Computed values

1. fcc silver: DFT (LDA) unit-cell parameter a 4.003 Å, density 11.17 g/cc, average nearest-neighbor distance 2.830 Å, smallest interatomic separation 2.830 Å; vs measured: a = 4.09 Å (fcc, 300 K, derived from recommended density), density = 10.49 g/cm³ (cubic)
2. γ-germanium nitride: DFT-PBE unit-cell parameter a 8.312 Å, density 6.337 g/cc, average nearest-neighbor distance 1.945 Å, average distance from Ge to its 4 nearest neighbors 1.981 Å; vs measured: a = 8.213 Å (powder, X-ray diffraction), density = 6.57 g/cm³ (γ, spinel)
3. HfZr2Ti2N5 (C2/m), Ta substituting for Zr, 16.7% Ta: DFT-PBE unit-cell parameter a 9.941 Å, length of lattice vector b 4.451 Å, c-axis length 7.031 Å, mean distance between the dopant and its 6 nearest neighbours 2.207 Å, volume change per atom -0.919 %
4. villiaumite (sodium fluoride): DFT-r2SCAN unit-cell parameter a 4.571 Å, density 2.919 g/cc, average nearest-neighbor distance 2.286 Å, smallest interatomic separation 2.286 Å; vs measured: a = 4.62 Å (298 K), density = 2.79 g/cm³ (cubic, single crystal, 298 K)
5. Hf<sub>2</sub>ZrC<sub>3</sub> (P-3m1), Ti on the Zr site (Ti<sub>Zr</sub>), 1 in 4: DFT-PBE unit-cell parameter a 3.282 Å, c-axis length 8.040 Å, mean distance between the dopant and its 6 nearest neighbours 2.287 Å, volume change per atom -1.715 %
6. Ge2Si3C5 (R3m): DFT-PBEsol unit-cell parameter a 3.145 Å, c-axis length 40.05 Å
7. ZrSnO4 (Cmmm): DFT (LDA) unit-cell parameter a 6.752 Å, length of lattice vector b 6.817 Å, c-axis length 3.198 Å
8. thortveitite-type indium germanate (C2/m): DFT-PBE unit-cell parameter a 6.740 Å, length of lattice vector b 8.988 Å, c-axis length 5.025 Å, density 5.438 g/cc, average nearest-neighbor distance 1.848 Å, β angle of the conventional unit cell 102.4 °; vs measured: a = 6.647, b = 8.773, c = 4.918 Å (300 K, X-ray diffraction, on the paper's own axes)
9. Sb2SSeTe (P-1), P substituting for S, 1 in 6: DFT-PBEsol unit-cell parameter a 4.024 Å, length of lattice vector b 6.985 Å, c-axis length 10.12 Å, mean distance between the dopant and its 3 nearest neighbours 2.627 Å, volume change per atom -1.955 %
10. Li2Ga (Cmcm), Zn substituting for Ga, 1 in 12: DFT-PBEsol unit-cell parameter a 4.505 Å, length of lattice vector b 9.425 Å, c-axis length 4.327 Å, mean distance between the dopant and its 14 nearest neighbours 2.892 Å, volume change per atom -0.012 %
11. CdZnSe2 (P3m1): DFT-PBE unit-cell parameter a 4.207 Å, c-axis length 6.954 Å, density 5.230 g/cc, average nearest-neighbor distance 2.538 Å, average distance from Cd to its 4 nearest neighbors 2.651 Å
12. PbGe7 (P3m1): DFT-PBE unit-cell parameter a 4.167 Å, c-axis length 13.87 Å
13. ZrTiTe4 (P2/m), Hf substituting for Ti, 1 in 4: PBE+D3(BJ) unit-cell parameter a 6.477 Å, length of lattice vector b 3.819 Å, c-axis length 6.603 Å, mean distance between the dopant and its 6 nearest neighbours 2.856 Å, volume change per atom 1.663 %
14. orthorhombic platinum silicide, Zn on the Pt site (Zn<sub>Pt</sub>), 25% Zn: DFT (LDA) unit-cell parameter a 5.529 Å, length of lattice vector b 3.596 Å, c-axis length 5.951 Å, mean distance between the dopant and its 10 nearest neighbours 2.657 Å, volume change per atom 0.188 %
15. Sn<sub>5</sub>Si<sub>9</sub> (Cm), Bi on the Sn site (Bi<sub>Sn</sub>) (site 3 of 5), 1 in 15: DFT-PBE unit-cell parameter a 7.240 Å, length of lattice vector b 4.176 Å, c-axis length 24.11 Å, mean distance between the dopant and its 4 nearest neighbours 2.783 Å, volume change per atom 0.894 %
16. Hf3ReS8 (P-6m2): PBE+D3(BJ) unit-cell parameter a 3.431 Å, c-axis length 23.89 Å